Calculated properties

Crystal & Symmetry & experimental value & Method & Volume [Å³/atom] \\
\hline
Al3Zr10N16 & R-3m & - & r²SCAN & 12 \\
Li$_2$FeCoAs$_2$ & P$\bar{4}$m2 & - & r²SCAN & 15 \\
BaAl$_2$Ge$_2$ & I4/mmm & volume = 23.56 Å³/atom (diffraction) & GGA-PBEsol & 22 \\
Ag2SiTe3 & Cc & - & r²SCAN & 30 \\
CsDySb$_2$Te$_5$ & Pnma & - & r²SCAN & 38 \\
cubic InN & - & InN (P63mc): volume = 15.39 Å³/atom (diffraction) & r²SCAN & 16 \\
ZrSn$_2$Se$_4$ & Pbam & - & r²SCAN & 30 \\
BaZr$_2$CoNiBiSb$_2$ & P3m1 & - & r²SCAN & 24 \\
ScGaO$_3$ & P6$_3$cm & - & HSE & 11 \\
Mg$_4$CuAg$_3$Sb$_4$ & I$\bar{4}$m2 & - & r²SCANh & 22 \\
defect chalcopyrite ZnGa$_2$S$_4$ & - & - & r²SCAN & 21 \\
NiB$_4$O$_7$ & F$\bar{4}$3m & - & r²SCAN+U & 8 \\
VPd$_3$ & P6$_3$/mmc & VPd3 (I4/mmm): volume = 14.34 Å³/atom (diffraction) & r²SCAN & 15 \\
TlPF$_6$ & C2/c & TlPF6 (Pa-3): volume = 15.64 Å³/atom (diffraction) & r²SCAN+rVV10 & 14 \\
MgAu$_2$ThS$_4$ & C2/c & - & HSE & 26 \\
ZrNbC$_2$ & P4/mmm & - & r²SCAN & 12 \\
MgVO$_2$ & R$\bar{3}$m & - & r²SCAN+U & 10 \\
Y3ZrN4 & Cmmm & - & r²SCAN & 14 \\
FeTe$_2$ & Pa$\bar{3}$ & FeTe2 (Pnnm): volume = 21.44 Å³/atom (diffraction) & r²SCAN+rVV10 & 24 \\
K$_2$NaTlZn$_6$O$_8$ & P2$_1$ & - & r²SCAN & 15 \\
Sn$_2$OF$_5$ & C2 & Sn2OF5 (C2/m): volume = 14.19 Å³/atom (293 K, diffraction) & r²SCAN & 16 \\
Sc2Ti3O9 & Cmc21 & - & r²SCAN & 12 \\
ordered Sn$_{0.5}$Ge$_{0.5}$ & P6$_3$mc & - & HSE & 29 \\
AsP$_3$ & R3 & - & HSE & 20 \\